Task: estimate the MACE-MPA-0 (machine-learned potential) result for Fe1 Mn1 Ni1 Pt1 in P3m1, No. 156.
Answer: volume per atom 13 Å³/atom

Q: What does LDA give for Hg3 S2 Se3 Te1 Zn3 in P31m, No. 157?
A: The volume per atom is 25 Å³/atom.

Task: estimate the GFN1-xTB (tight binding) result for Pb3 Se4 Sn1 in Pm-3m, No. 221.
Answer: volume per atom 25 Å³/atom

Task: estimate the PBEsol result for L12 Pt3Sn in Pm-3m.
Answer: volume per atom 16 Å³/atom
When it is measured, the volume is 16.00 Å³/atom (diffraction).

Q: What does r²SCAN give for Y3InN4 in R-3m?
A: The volume per atom is 14 Å³/atom.

Task: estimate the PBE result for Ge3 Mn3 Ru2 in Cmcm, No. 63.
Answer: volume per atom 16 Å³/atom

Task: estimate the MACE-MPA-0 (machine-learned potential) result for Co1 Mn1 Pd1 in I4mm, No. 107 (remark: not the ground state; doubtful: it relaxed to a cell whose proportions differ from the given one's by over 8%).
Answer: volume per atom 13 Å³/atom

Task: estimate the PET-OMAD-S (machine-learned potential) result for Al1 Ga5 N6 in Cm, No. 8 (ε_biax = -1.2% in the (001) plane).
Answer: volume per atom 11 Å³/atom

Q: What does PBEsol give for Al1 Li1 P2 Pb1 in Pmmm, No. 47?
A: The volume per atom is 24 Å³/atom.

Task: estimate the rigid-ion Morse (force field) result for O4 Ti1 Zr1 in Cmmm, No. 65 (ε_biax = +3.6% in the (001) plane).
Answer: volume per atom 12 Å³/atom

Task: estimate the AM05 result for As1 O1 Ta1 in P2_1/c, No. 14.
Answer: volume per atom 15 Å³/atom

Task: estimate the MACE-MPA-0 (machine-learned potential) result for trigonal Ti2C in R-3m, No. 166 (ε_biax = -1% in the (10-10) plane).
Answer: volume per atom 13 Å³/atom